According to PET-OMat-S (machine-learned potential), Ca2La2Ir (space group P4/mmm) has a ΔEf of -0.34 eV atom⁻¹.
At the PET-OMat-S (machine-learned potential) level, the lutetium molybdenum nitride LuMoN₃ (space group Ama2, orthorhombic) shows a ΔEf of -1.00 eV atom⁻¹.
According to vdW-DF3-opt2, the zinc aluminum sulfide ZnAl₂S₄ (space group R3̄m, rhombohedral) has a ΔEf of -1.07 eV atom⁻¹.
According to PBEsol+D3(BJ), Ag3SbS2Te2 (space group C2) (remark: doubtful: it includes the strain energy of another functional's geometry) has a ΔEf of 0.04 eV atom⁻¹.
At the vdW-DF3-opt2 level, Ag1 B1 C4 N4 (space group P4̄3m, cubic) shows a ΔEf of 0.30 eV atom⁻¹.
According to PBEsol, the titanium platinum germanide TiPt₂Ge₃ (space group Pm, monoclinic) has a ΔEf of -0.47 eV atom⁻¹.
At the MACE-MPA-0 (machine-learned potential) level, intermetallic MgAgCu₂ (space group I4/mmm, tetragonal) shows a ΔEf of -0.05 eV atom⁻¹.
At the LAK level, the gold boride AuB (space group P3̄m1, trigonal) (remark: doubtful: it includes the strain energy of another functional's geometry) shows a ΔEf of 0.51 eV atom⁻¹.
According to rSCAN, intermetallic HfTiMoPt (space group P4mm, tetragonal) (remark: doubtful: it includes the strain energy of another functional's geometry) has a ΔEf of -0.66 eV atom⁻¹.
According to PBEsol, KGaO2 (space group I-42d) has a ΔEf of -1.90 eV atom⁻¹.
According to HSE06, the titanium niobium molybdenum nitride Ti₂NbMo₃N₆ (space group R3, rhombohedral) (remark: doubtful: it includes the strain energy of another functional's geometry) has a ΔEf of -0.93 eV atom⁻¹.
At the LDA level, O1 Se3 Sr4 (space group Pmmm, orthorhombic) (remark: doubtful: it includes the strain energy of another functional's geometry) shows a ΔEf of -2.18 eV atom⁻¹.
At the SevenNet-l3i5 (machine-learned potential) level, intermetallic IrNiCu₄ (space group P4/mmm, tetragonal) shows a ΔEf of 0.07 eV atom⁻¹.
At the r2SCAN level, the lanthanum molybdenum nitride LaMoN₃ (space group Ama2, orthorhombic) shows a ΔEf of -1.08 eV atom⁻¹.
According to HSE06, the potassium platinum antimonide K₂PtSb₂ (space group Cmcm, orthorhombic) has a ΔEf of -0.57 eV atom⁻¹.
At the MACE-MPA-0 (machine-learned potential) level, Mg2OsRuO8 (space group P2) shows a ΔEf of -1.66 eV atom⁻¹.
According to r²SCAN+rVV10, Pd1 Se4 Te1 (space group C2/m, monoclinic) has a ΔEf of -0.10 eV atom⁻¹.
According to LAK, the calcium aluminum carbide CaAl₂C₂ (space group P3̄m1, trigonal) has a ΔEf of -0.34 eV atom⁻¹.
At the PET-OMat-S (machine-learned potential) level, Mg1 S1 Se4 Zn4 (space group R3m, rhombohedral) shows a ΔEf of -0.82 eV atom⁻¹.
At the TM level, AgCu6Si (space group P-6m2) (remark: doubtful: it includes the strain energy of another functional's geometry) shows a ΔEf of -0.02 eV atom⁻¹.
According to r²SCAN+SOC, intermetallic PtCu₂Al (space group P2/m, monoclinic) has a ΔEf of -0.43 eV atom⁻¹.
According to r2SCAN, intermetallic Y₂Cu₃In (space group Cm, monoclinic) has a ΔEf of -0.33 eV atom⁻¹.
At the HSE06 level, C5 Si1 Ti4 W2 (space group P3m1, trigonal) (remark: doubtful: it includes the strain energy of another functional's geometry) shows a ΔEf of -0.25 eV atom⁻¹.
At the LDA level, B1 Ba1 Na1 O3 (space group C2/m, monoclinic) (remark: doubtful: it includes the strain energy of another functional's geometry) shows a ΔEf of -2.78 eV atom⁻¹.
At the LDA level, MnP-type PtGe (space group Pnma, orthorhombic) (remark: doubtful: it includes the strain energy of another functional's geometry) shows a ΔEf of -0.51 eV atom⁻¹. Measurements on PtGe (Pnma) find a formation enthalpy of -91 kJ/mol (by direct synthesis calorimetry).
According to PET-OMat-S (machine-learned potential), intermetallic PdAu₂In₄ (space group R3̄m, rhombohedral) has a ΔEf of -0.30 eV atom⁻¹.
According to TM, intermetallic TaNbRu₃Co₃ (space group P4mm, tetragonal) has a ΔEf of -0.15 eV atom⁻¹.
According to PBEsol, intermetallic Sc₃CoAl₃Ga₂ (space group P6̄2m, hexagonal) has a ΔEf of -0.67 eV atom⁻¹.
According to LDA, intermetallic WIr₂In (space group P4/mmm, tetragonal) has a ΔEf of -0.23 eV atom⁻¹.
According to PET-OMat-S (machine-learned potential), Cu3Al (space group P63/mmc) has a ΔEf of -0.19 eV atom⁻¹. As measured, Cu3Al (phase not stated) has a formation enthalpy of -16.8 kcal/mol (298 K).
At the PET-MAD-S 1.6 (machine-learned potential) level, Mg1 Sb2 Si1 (space group Cm, monoclinic) shows a ΔEf of -0.08 eV atom⁻¹.
At the MACE-MPA-0 (machine-learned potential) level, ZrNbGaC (space group P63mc) shows a ΔEf of -0.66 eV atom⁻¹.